- cubic CsPbF3 (Pm-3m), -1% uniaxial strain along [001]: DFT-PBEsol calculated Eg (direct) 2.463 eV
- Ba3Pb3Nb4S16 (No. 12): DFT-PBE (remark: doubtful: it includes the strain energy of another functional's geometry) E_f -1.04 eV atom⁻¹
- HfSnO4 (No. 115): HSE06@PBE calculated Eg (direct) 3.400 eV
- SrTiO3 (R3m): MACE-MPA-0 (machine-learned potential) K0 130 GPa; vs measured: SrTiO3 (Pm-3m): bulk modulus 176 GPa
- rhombohedral Al4C3 (R-3m), -1.5% biaxial strain in the (0001) plane: DFT-PBE (0001) out-of-plane strain 0.452 %
- B3NP2 (No. 156), -0.75% uniaxial strain along [11-20]: HSE06@PBE calculated band gap 1.19 eV
- HfTaMoSi6 (No. 3): AM05 calculated band gap 0.00 eV
- ordered Ga0.5Al0.5As (No. 160), on the lattice of GaAlP2: DFT-PBE calculated band gap 1.26 eV
- W4Mo3 (No. 12), +0.75% uniaxial strain along [001]: DFT-PBEsol atomic volume 15.6 Å³/atom
- ordered Hg0.625Zn0.375S0.875Se0.125 (No. 156), -1.5% biaxial strain in the (11-20) plane, other dimensions held: PET-MAD-S 1.6 (machine-learned potential) energy relative to the unstrained structure 4.849 meV atom⁻¹, mean in-plane stress (negative in compression) -2.232 GPa
- WC (F-43m): DFT-PBEsol density of states within about 0.2 eV of the Fermi energy 0.488 states/eV per atom, average band velocity magnitude at EF 4.671 10⁵ m/s, GH 25.77 GPa, isotropic Young's modulus in the Voigt–Reuss–Hill (VRH) scheme 75.00 GPa, C11 339.9 GPa, C12 249.5 GPa; vs measured: WC (P-6m2): shear modulus 270 GPa (ceramic, typical value), Young's modulus 695 GPa
- ordered Cd0.5Zn0.5WO4 (No. 3): DFT (LDA) atomic volume 11.4 Å³/atom
- Sr3Zr3Co2Ni2 (Cm): PET-OMat-S (machine-learned potential) K0 40 GPa
- ordered Ge1.5Si1.5N4 (No. 174), +1.5% uniaxial strain along [1-100]: hybrid DFT (HSE06) calculated Eg (direct) 4.577 eV
- ordered Mg0.25Cd0.5Zn0.25Te (No. 82), +1% biaxial strain in the (001) plane, other dimensions held: HSE06@PBE calculated band gap 1.71 eV
- Zr3Sn (No. 225), on the lattice of Ti3Sn: PET-OMat-S (machine-learned potential) (remark: without LO-TO splitting) maximum zone-center phonon frequency (no LO-TO splitting) 239 1/cm
- platinum disulfide (PtS2) (No. 164): GFN1-xTB (tight binding) atomic volume 16.1 Å³/atom; vs measured: volume 18.26 Å³/atom (diffraction)
- zincblende cadmium selenide (No. 216): DFT (r2SCAN) calculated band gap 1.02 eV; vs measured: band gap 1.7 eV (sphalerite, 300 K, direct)
- ordered Hf0.5Ti0.5Mo (No. 10), at 3 GPa: DFT-PBE calculated band gap 0.00 eV
- CsReS4 (No. 141): PBE0@PBE calculated band gap 2.63 eV
- In3AlN3As (No. 160): DFT-PBE crystallographic density Dx 5.855 g/cc, mean nearest-neighbour (NN) spacing 2.100 Å, a 7.224 Å, unit-cell parameter c 9.195 Å, mean bond length between the N site and its 4 nearest neighbours 2.183 Å
- zinc silicon nitride (ZnSiN2) (No. 160), +1.5% biaxial strain in the (0001) plane: GW (G0W0 from PBE) calculated band gap 1.58 eV
- ordered Sc0.6Al0.4N (No. 166), -3% biaxial strain in the (0001) plane: PW91 calculated Eg (direct) 1.053 eV
- W2MoGeSi5 (No. 8), -1% uniaxial strain along [010]: SevenNet-l3i5 (machine-learned potential) atomic volume 13.9 Å³/atom